First-principles data

hybrid DFT (HSE06) gives HfZrPtSe₆ in Cm, no. 8 a theoretical bandgap energy of 1.25 eV.
r²SCAN+rVV10 gives VFe₄AlSi₂ in R-3m, no. 166 ((10-10) in-plane biaxial strain of -2.25%) a theoretical bandgap energy of 0.55 eV.
DFT (r2SCAN) predicts that Pd₂Ge in I4/mmm, no. 139 has a theoretical bandgap energy of 0.00 eV.
hybrid DFT (HSE06) gives Cd2Zn3Se3Te2 in R3m (+0.5% biaxial strain in the (11-20) plane) a theoretical bandgap energy of 0.87 eV.
AM05 gives Cu₂HgSnTeSe₃ in Cm, no. 8 a theoretical bandgap energy of 0.00 eV.
DFT (r2SCAN) gives Ti₄VC₄ in I4/m, no. 87 (in the Ti₄HfC₄ lattice) a theoretical bandgap energy of 0.00 eV.
rSCAN predicts that ordered ZnSe₀.₈Te₀.₂ in R3m, no. 160 has a theoretical bandgap energy of 0.88 eV.
hybrid DFT (HSE06) gives Mg₆AgGa in I4/mmm, no. 139 a theoretical bandgap energy of 0.00 eV.
HISS gives L21 MnNi₂Al a theoretical bandgap energy of 0.00 eV.
DFT-PBEsol gives YNi₄Ga in Cmmm, no. 65 (in the YNi₄Si lattice) a theoretical bandgap energy of 0.00 eV.
PBEsol0 predicts that B₃NP₂ in Imm2, no. 44 (+3% [010] uniaxial strain) has a theoretical bandgap energy of 1.99 eV.
DFT (r2SCAN) predicts that pyrite-type GeN2 in Pa-3 has a theoretical bandgap energy of 2.96 eV.
SCAN gives FeGa in Pm-3m a theoretical bandgap energy of 0.00 eV.
QSGW gives RbGeH3 in R3m (on the lattice of CsGeH3) a theoretical bandgap energy of 3.91 eV.
hybrid DFT (HSE06) gives CaLa2Ru in P4/mmm a theoretical bandgap energy of 0.00 eV.
hybrid DFT (HSE06) predicts that SiC in Imm2, no. 44 ((100) in-plane biaxial strain of +0.8%) has a theoretical bandgap energy of 1.37 eV. In experiments on unstrained SiC (6-layer polytype, P63mc), the band gap is 3.02 eV (an indirect gap, less the exciton's binding energy, at 4.2 K, by photoluminescence).